Q: What does r2SCANh give for SrBe4TcO7 (P63mc, No. 186)?
A: The formation energy is -2.81 eV/atom.

Task: estimate the r²SCAN result for CaTi2NbIn2 (P4/mmm, No. 123).
Answer: density 5.95 g/cm³, energy above competing phases 31 meV/atom, cohesive energy 4.07 eV/atom and states at Fermi level 0.71 per eV per atom

Task: estimate the r²SCAN result for the Ni3Pt7 (510) surface (C2/m, No. 12).
Answer: surface energy 1.69 J/m2

Task: estimate the r2SCAN+rVV10 result for SiS2 (I41/acd, No. 142).
Answer: change of the mean refractive index with pressure 57.22 10⁻³ per GPa, largest stress-optic coefficient 24.22 per TPa, largest acousto-optic figure of merit for longitudinal sound 45.85 10⁻¹⁵ s³/kg and largest Brillouin figure n⁷p²/ρv 1380 10⁻⁹ m² s/kg

Q: What does r2SCAN+rVV10 give for LiSi3As3 (Pnma, No. 62)?
A: The density is 3.25 g/cm³, the energy above competing phases is 19 meV/atom and the cohesive energy is 3.84 eV/atom.

Task: estimate the r2SCANh result for HfO2 (P21/c, No. 14).
Answer: calculated least direct gap 5.47 eV, density 10.09 g/cm³ and energy above competing phases 71 meV/atom
In experiments on HfO2 (monoclinic, P21/c), the smallest direct gap is 5.61 eV (powder, 300 K, diffuse reflectance). In experiments on HfO2 (phase not stated), the density is 10.108 g/cm³ (X-ray diffraction).

Task: estimate the r2SCAN's bands fitted to HSE06's (with spin-orbit coupling) result for Zn2BiSb3 (P41) (temperature: 600, bands: hse06, carriers: electrons, doping: 19).
Answer: band gap of the bands used, in HSE06 with spin-orbit coupling 1.05 eV

Q: What does Boltzmann equation in PET-MAD, on a structure that the potential relaxed and DFT didn't give for NbMo5Ge5As7 (Cm, No. 8) (temperature: 300)?
A: The mean lattice thermal conductivity at 300 K by the Boltzmann equation in a learned potential is 9.51 W/(m K), the lattice thermal conductivity in its best direction at 300 K by the Boltzmann equation in a learned potential is 10.41 W/(m K), the lattice thermal conductivity in its worst direction at 300 K by the Boltzmann equation in a learned potential is 8.78 W/(m K), the ratio of the best direction's lattice thermal conductivity to the worst's at 300 K by the Boltzmann equation in a learned potential is 1.19, the mean lattice thermal conductivity with one isotope of each element at 300 K by the Boltzmann equation in a learned potential is 9.79 W/(m K) and the mean width of the phonons, as a share of their frequency, at 300 K by the Boltzmann equation in a learned potential is 0.54 %.